GGA-PBEsol run on orthorhombic UVC2(100) surface [Pnma, orthorhombic], 13.8 Å thin film (remark: doubtful: differences from other cells or methods may come from unequal k-meshes, smearings or other settings) finished: largest spin moment on one atom = 1.313 μB
PBEsol+SOC run on tetragonal SrCuF4 [I4/mcm, tetragonal] finished: largest spin moment on one atom = 0.692 μB, largest orbital moment on one atom, in size = 0.136 μB
HSE run on rhombohedral La6MoO12 [R-3, rhombohedral], point defect P_O (next to 4 La), 1-in-24 replacement (remark: doubtful: two programs disagree under PBEsol) finished: largest spin moment on one atom = 0.579 μB
r2SCAN+D3(BJ) run on monoclinic PbMnBr4 [P2/m, monoclinic], 2D slab, 3-layer finished: largest spin moment on one atom = 4.627 μB
HSE run on tetragonal MgMnTe2 [P-4m2, tetragonal] (remark: not the ground state) finished: largest spin moment on one atom = 4.489 μB
GGA-PBEsol run on cubic FeRhCoGa [F-43m, cubic] finished: largest spin moment on one atom = 3.002 μB
HISS run on tetragonal Ba2UCuO6(100) surface [I4/m, tetragonal], 5.7 Å thin film (remark: doubtful: the result may have an error that comes from the set-up or the analysis) finished: largest spin moment on one atom = 0.671 μB
HSE run on orthorhombic Cs2IrOCl5(001) surface [Cmcm, orthorhombic], 17.3 Å thin film finished: largest spin moment on one atom = 0.874 μB
r²SCAN run on rhombohedral Ba3Y4O9 [R3, rhombohedral], point defect Pb_Y (site 2 of 4), 1-in-8 replacement finished: largest spin moment on one atom = 0.141 μB
HSE run on hexagonal gadolinium oxysulphide finished: largest spin moment on one atom = 6.932 μB; vs lab value: ordered moment = 6.78 μB (powder, for Gd, 1.8 K, magnetisation plateau above 12 T)
HSE run on rhombohedral AuCoS2(10-10) surface [R-3m, rhombohedral], 3.8 Å thin film finished: largest spin moment on one atom = 1.206 μB
GGA-PBEsol run on dichlorodioxomolybdenum(VI), point defect F_O (site 2 of 2) in a sheet, 1-in-8 replacement (remark: doubtful: the result may have an error that comes from the set-up or the analysis) finished: largest spin moment on one atom = 0.211 μB
HSE run on CsPrS2 [R-3m], (11-20) surface, 4.2 Å film finished: largest spin moment on one atom = 1.908 μB
r²SCAN run on monoclinic H2MnAsO5 [C2/c, monoclinic] (remark: not the ground state) finished: largest spin moment on one atom = 3.450 μB
r2SCAN+D3(BJ)-ATM run on SrAl4O7 [C2/c], Se substituting for Al (site 1 of 2), 1 in 8 (remark: doubtful: the result may have an error that comes from the set-up or the analysis) finished: largest spin moment on one atom = 0.223 μB
HSE run on trigonal Ba3HfFe2O9 [P-3m1, trigonal] finished: largest spin moment on one atom = 3.767 μB
r²SCAN run on Ag4HgGe2S7 [Cc], Bi substituting for S (site 2 of 7), 1 in 14 finished: largest spin moment on one atom = 0.280 μB
r²SCAN run on trigonal CsVMo2O8(10-10) surface [P-3m1, trigonal], 9.8 Å thin film finished: largest spin moment on one atom = 0.714 μB
r²SCAN run on trigonal Ba3SrTa2O9 [P-3m1, trigonal], point defect Ir_Ta, 1-in-4 replacement (remark: doubtful) finished: largest spin moment on one atom = 0.937 μB
GGA-PBEsol run on trigonal erbium oxyselenide(11-20) surface [P-3m1, trigonal], 3.7 Å thin film finished: largest spin moment on one atom = 2.771 μB
GGA-PBEsol run on orthorhombic NpAl4(100) surface [Imma, orthorhombic], 8.8 Å thin film (remark: not the ground state) finished: largest spin moment on one atom = 3.709 μB
HSE run on CaPb2O2Cl2, Sb substituting for Pb in a sheet, 1 in 10 (remark: doubtful) finished: largest spin moment on one atom = 0.134 μB
GGA-PBEsol run on InMnGaF6 [P312], (11-20) surface, 10.9 Å film finished: largest spin moment on one atom = 4.333 μB
HSE run on AgCuF3 [Pnma], (001) surface, 11.0 Å film finished: largest spin moment on one atom = 0.850 μB